Computed values

DFT-r2SCAN predicts that AgCu2KNa2P2 (C2/m) has a bulk elastic modulus of 38 GPa.
DFT-r2SCAN predicts that L10 IrTi has a bulk elastic modulus of 245 GPa.
DFT-r2SCAN gives Ag32N15O16S8Sb (P1) a bulk elastic modulus of 60 GPa.
DFT-r2SCAN gives Hf4KN7Zr2 (R-3m) a bulk elastic modulus of 195 GPa.
DFT-r2SCAN gives K2Pt3S4 (Fmmm) a bulk elastic modulus of 30 GPa.
DFT-r2SCAN gives CsGaSb4 (Pnma) a bulk elastic modulus of 24 GPa.
DFT-r2SCAN predicts that MgAl2Si10O24 (P1) has a bulk elastic modulus of 18 GPa.
r²SCAN+rVV10 gives Li2SnTe4Zn (I-4) a bulk elastic modulus of 29 GPa.
When Sb2Ti (I4/mcm) is measured, the bulk modulus is 91 GPa (CuAl2-type, resonant ultrasound spectroscopy). DFT-r2SCAN gives Sb2Ti (I4/mcm) a bulk elastic modulus of 94 GPa.
r²SCAN+rVV10 predicts that BaY2Te4 (I-42d) has a bulk elastic modulus of 9 GPa.
r²SCAN+rVV10 gives CaCs2H5Na (I4mm) a bulk elastic modulus of 15 GPa.
r²SCAN+U gives WSiO5 (P4/n) a bulk elastic modulus of 52 GPa.
DFT-r2SCAN gives OsPt2 (Immm) a bulk elastic modulus of 326 GPa.
DFT-r2SCAN gives Au2Hf2N (P-3m1) a bulk elastic modulus of 162 GPa.
DFT-r2SCAN gives Al3N4Ti (Pmn2_1) a bulk elastic modulus of 195 GPa.
r²SCAN+rVV10 gives CaGeLi2Mg2Te2 (R-3m) a bulk elastic modulus of 42 GPa.
r²SCAN+rVV10 gives GeIn14MnSe16Te8 (Cm) a bulk elastic modulus of 18 GPa.
r²SCAN+rVV10 gives Au3Se4Ta (P-43m) a bulk elastic modulus of 35 GPa.
DFT-r2SCAN predicts that Mg2Zr3N5 (I4/mmm) has a bulk elastic modulus of 225 GPa.
DFT-r2SCAN predicts that Cr3In2O12 (Ia-3d) has a bulk elastic modulus of 44 GPa.
DFT-r2SCAN gives Al7Ga8Mg7MnO32Sc (P1) a bulk elastic modulus of 201 GPa.
DFT-r2SCAN gives 3R-CuO2Sc a bulk elastic modulus of 150 GPa.
DFT-r2SCAN gives Ni3Pt2Rh (Cmmm) a bulk elastic modulus of 232 GPa.
r²SCAN+rVV10 gives K4PbI6 (R-3c) a bulk elastic modulus of 14 GPa.